{"compound": "fergusonite yttrium niobate", "space_group": "C2/c, no. 15", "system": "Au_Nb, 1 in 8", "method": "HSE06", "computed widest gap near the Fermi level [eV]": 3.051, "computed gap between filled and empty levels [eV]": 3.051, "measured": "undoped YNbO4 (C2/c): band gap = 4.1 eV (powder, absorption edge and luminescence excitation)"}
{"compound": "Y3Sc4AlN8", "space_group": "P2", "method": "r²SCAN", "computed widest gap near the Fermi level [eV]": 0.597, "computed gap between filled and empty levels [eV]": 0.597}
{"compound": "Cd2HgZnTe4", "space_group": "R3m, no. 160", "method": "revPBE0", "computed widest gap near the Fermi level [eV]": 1.661, "computed gap between filled and empty levels [eV]": 1.661}
{"compound": "Sc5Al3N8", "space_group": "P-4, no. 81", "system": "C_N (next to 2 Al and 2 Sc), 1 in 16", "method": "r²SCAN", "computed widest gap near the Fermi level [eV]": 1.288, "computed gap between filled and empty levels [eV]": 1.288}
{"compound": "Pb2AlTaO6", "space_group": "R-3, no. 148", "system": "V_Al⁰, 40-atom cell", "method": "BLYP", "computed widest gap near the Fermi level [eV]": 2.766, "computed gap between filled and empty levels [eV]": 0.000}
{"compound": "wurtzite magnesium telluride", "system": "vanadium dopant on a Mg site, 1 in 18", "method": "M08-HX", "remark": "doubtful", "computed widest gap near the Fermi level [eV]": 4.876, "computed gap between filled and empty levels [eV]": 4.876, "measured": "undoped MgTe (β, wurtzite, P63mc): band gap = 3.49 eV (direct)"}
{"compound": "SrAgBiSe3", "space_group": "P2_1/m, no. 11", "system": "Sn_Bi, 1 in 4", "method": "r²SCAN+rVV10", "computed widest gap near the Fermi level [eV]": 0.827, "computed gap between filled and empty levels [eV]": 0.000}
{"compound": "Ga4Al3P4As3", "space_group": "R3m, no. 160", "system": "Zn_Al (site 3 of 3), 1 in 9", "method": "GGA-PBEsol", "computed widest gap near the Fermi level [eV]": 0.918, "computed gap between filled and empty levels [eV]": 0.000}
{"compound": "WMoSSe3", "space_group": "Pmm2, no. 25", "method": "HSE06", "computed widest gap near the Fermi level [eV]": 1.533, "computed gap between filled and empty levels [eV]": 1.533}
{"compound": "Ga5AlP6", "space_group": "P-4m2", "system": "Mg substituting for Ga (site 3 of 3), 1 in 20", "method": "GGA-PBEsol", "computed widest gap near the Fermi level [eV]": 1.329, "computed gap between filled and empty levels [eV]": 0.000}
{"compound": "Al5N3O3", "space_group": "Pmm2, no. 25", "system": "V_O⁰ (2-fold site), 44-atom cell", "method": "DD-r²SCANH", "computed widest gap near the Fermi level [eV]": 4.848, "computed gap between filled and empty levels [eV]": 4.848}
{"compound": "SrTaNO2", "space_group": "P4mm, no. 99", "method": "r²SCAN", "computed widest gap near the Fermi level [eV]": 1.741, "computed gap between filled and empty levels [eV]": 1.741, "measured": "SrTaNO2 (I4/mcm): band gap = 2.1 eV"}